DFT results

Formula, Space group, Case, Functional, Remark, Result, experimental value
W3Si5Ge, C2, -, PBEsol, -, "VRH shear modulus G 148.2 GPa; modulus of elasticity (Hill average) 365.1 GPa; maximum phonon frequency at Γ (simulation cell) 414.1 cm⁻¹; excess enthalpy over a mechanical mixture of P6222 WSi2 and P6222 WGe2 15.35 meV atom⁻¹; Hill-averaged Poisson ratio 0.231; speed of sound (longitudinal, polycrystalline) 6.387 km/s", -
α-zinc diphosphide, -, -0.75% uniaxial strain along [001], PBEsol, -, static relative permittivity 11.1, unstrained ZnP2 (P21/c): static permittivity 9.3 (along c)
aluminium monosulfide (AlS), R-3m, -, rev-vdW-DF2, -, mean atomic volume 22.0 Å³ per atom, -
K2ZrWO6, Fm-3m, -, HSE06, doubtful, effective mass of electrons 0.47 m₀, -
trigonal Se, P3121, -, rVV10, doubtful: it relaxed to a cell whose proportions differ from the given one's by over 8%; without LO-TO splitting, highest Γ-point phonon frequency 193 cm⁻¹, "highest zone-centre phonon 237 cm⁻¹ (trigonal selenium, single crystal, A1, Raman)"
Cd3N2, P63/mmc, -, MACE-MPA-0 (machine-learned potential), -, lowest optical-branch frequency at the BZ center (negative for an imaginary mode) 41.17 cm⁻¹, -
Al2LaPtGa, I4mm, -, PBEsol, -, compression modulus 100 GPa, -
MgAg2Cu, I4/mmm, -, PET-OMAD-S (machine-learned potential), -, compression modulus 93 GPa, -
Ga4TeSeS2, R3m, -, PET-MAD-S 1.6+D3(BJ) (machine-learned potential), -, formation energy -0.65 eV per atom, -
copper (Cu), Fm-3m, -, HSE06, -, DOS within ~0.2 eV of E_F 0.224 states/eV per atom; mean Fermi velocity ⟨v_F⟩ 14.53 10⁵ m/s, -
VZn5, Cmmm, -, LDA, -, DOS within ~0.2 eV of E_F 0.453 states/eV per atom, -
Nb2CuCS2, P3m1, -, PET-OMat-S (machine-learned potential), without LO-TO splitting, highest Γ-point phonon frequency 594 cm⁻¹, -
SnSi5, C2/m, -, PBEsol, -, formation energy 0.07 eV per atom, -
Ge5S2SeTe2, C2/m, -, r2SCAN, -, mean atomic volume 23.0 Å³ per atom, -
AgC2N3, Pnma, -1% uniaxial strain along [001], r2SCAN, without LO-TO splitting, highest Γ-point phonon frequency 2353 cm⁻¹, -
Na3ClBr2, P-3m1, at 0.5 GPa, r2SCAN, -, lattice parameter a 4.100 Å; c lattice constant 10.04 Å; density 3.002 g/cm3; nearest-neighbor distance averaged over all atoms 2.883 Å; ⟨d⟩ from the Na site to its 6 NNs 2.900 Å, -